Simulation summary

[PBE] tetragonal Hf1 Se4 Ti1 (P-4m2) (remark: doubtful): density of states within about 0.2 eV of the Fermi level = 0.109 states/eV per atom
[MACE-MPA-0 (machine-learned potential)] AuCu3-type LuGa3: shear modulus (Hill average) = 44.04 GPa, Young's modulus (Hill average) = 109.6 GPa, elastic constant C11 = 119.4 GPa, elastic constant C12 = 47.53 GPa, elastic constant C44 = 50.47 GPa, Poisson's ratio (Hill average) = 0.244
[PBE] CaZrIr6Si4 (P6/mmm), at 3 GPa: change in volume = -1.407 %
[PET-MAD-S 1.6+D3(BJ) (machine-learned potential)] In6 S1 Se4 Te1, two-dimensional structure, in-plane uniaxial ε = +1.6%, ⊥ shortest lattice translation: energy relative to the unstrained cell = 1.395 meV/atom, uniaxial stress, positive in tension = 0.781 N/m
[r²SCAN+rVV10] Au3Sn3Si (Cm): theoretical band gap = 0.00 eV
[vdW-DF2] tetragonal Bi1 Li1 O2 (P4mm), +3% biaxial strain parallel to (100) (remark: doubtful: the cell's symmetry or starting geometry may have kept it from a lower structure): energy relative to the unstrained cell = -1.026 meV/atom, mean in-plane stress, positive in tension = -0.211 GPa
[PET-OMat-S (machine-learned potential)] tetragonal Co1 Fe6 Pt1 (P4/mmm), (100) biaxial strain, ε∥ = +1.6%, ε⊥ = 0: energy relative to the unstrained cell = 7.565 meV/atom, mean in-plane stress, positive in tension = 5.956 GPa
[MACE-MPA-0 (machine-learned potential)] Lu2GaAlS5O (Cm): lowest optical phonon at the zone centre (negative if imaginary) = -225.4 cm⁻¹
[PBE] rhombohedral Ag6 Bi1 Sb1 Se6 (R3), sheared by +3% between the [11-20] and [1-100] axes (remark: doubtful): mean electron mass = 0.39 electron masses
[PET-OMat-S (machine-learned potential)] tetragonal Ga1 Na1 S2 (I4/mcm): elastic constant C44 = 11.11 GPa, Poisson's ratio (Hill average) = 0.311, longitudinal speed of sound in a polycrystal = 3.971 km/s, transverse speed of sound in a polycrystal = 2.080 km/s, elastic Debye temperature = 251.9 K
[SevenNet-0 (machine-learned potential)] trigonal Al1 As3 B1 Ga1 (P3m1), -0.8% biaxial strain parallel to (0001): energy relative to the unstrained cell = 1.052 meV/atom, mean in-plane stress, positive in tension = -1.060 GPa
[PBEsol] orthorhombic Fe1 Mn2 Ni12 Pt1 (Pmmm): theoretical band gap = 0.00 eV
[RPBE+D3] trigonal Ag3 Bi2 S6 Sb1 (P-3m1): mean electron mass = 0.24 electron masses
[LDA] trigonal Nb1 S2 Se2 V1 (P3m1), 1.5 GPa: net moment = 0.13 μB per atom
[PET-OMAD-S+D3(BJ) (machine-learned potential)] vacancy-ordered double perovskite Cs2SnI6: lowest optical phonon at the zone centre (negative if imaginary) = 14.72 cm⁻¹
[rev-vdW-DF2] orthorhombic Br1 Ni1 S1 (Pmmn): density = 4.738 g/cm³, mean distance to the nearest neighbour = 2.294 Å, lattice constant a = 3.369 Å, lattice constant b = 4.726 Å, lattice constant c = 7.513 Å, mean distance from the Ni site to its 6 nearest neighbours = 2.343 Å
[PBEsol] orthorhombic O6 Pb1 Sr1 Ti2 (Imm2): mean electron mass = 0.68 electron masses
[PBE] monoclinic Pb3 Si3 Sn2 (Pm), -0.8% biaxial strain parallel to (001): lattice constant a = 7.569 Å, lattice constant b = 3.944 Å, lattice constant c = 8.464 Å, density = 6.199 g/cm³, mean distance to the nearest neighbour = 2.593 Å, shortest distance from Si to its first shell of neighbours = 2.359 Å
[revTPSS] beta-SrSi2, +0.75% biaxial strain parallel to (001): density of states within about 0.2 eV of the Fermi level = 0.276 states/eV per atom
[PW91] cubic Mo (Im-3m): volume = 15.9 Å³ per atom [experiment: volume = 15.57 Å³/atom (diffraction)]
[PBEsol] hexagonal In1 P1 (P6_3/mmc) (remark: doubtful: it includes the strain energy of another functional's geometry): energy relative to the wurtzite structure = 237.0 meV/atom
[PBEsol] SnSi3C4 (P3m1): volume = 11.7 Å³ per atom
[PBE+SOC] CuPt-type InAlP2 (remark: doubtful: it includes the strain energy of another functional's geometry): energy of formation = -0.41 eV per atom
[PBEsol] Hf1 S4 Sn1, two-dimensional structure: theoretical smallest direct gap = 0.964 eV
[r2SCAN] tetragonal Ga1 N8 Sc5 Y2 (P4/mmm), +2% biaxial strain parallel to (001) (remark: without LO-TO splitting): top optical phonon = 676 cm⁻¹
[PBE+U] monoclinic Cr5 Na7 O12 (C2/m): net moment = 0.54 μB per atom
[PBEsol] w-BN (P63mc), +2% biaxial strain in the (10-10) plane (remark: without LO-TO splitting): top optical phonon = 1092 cm⁻¹ [experiment: unstrained BN (hexagonal, AA' stacking, P63/mmc): highest zone-centre phonon = 1366 cm⁻¹ (Raman spectroscopy)]
[PBEsol] cubic Fe1 Nb1 P1 (F-43m): bulk modulus = 230 GPa
[WC] orthorhombic Mo1 Nb2 W1 (Pmm2), 16 GPa: volume = 15.6 Å³ per atom
[PBE] zinc-blende InAs (F-43m) (remark: without LO-TO splitting): top optical phonon = 200 cm⁻¹ [experiment: highest zone-centre phonon = 221.8 cm⁻¹ (polycrystal, 295 K, micro-Raman)]
[PBE] B1 LiBr: volume = 21.0 Å³ per atom [experiment: volume = 20.81 Å³/atom (diffraction)]
[PBEsol] monoclinic Pb2 S1 Se1 (C2/m): energy of formation = -0.54 eV per atom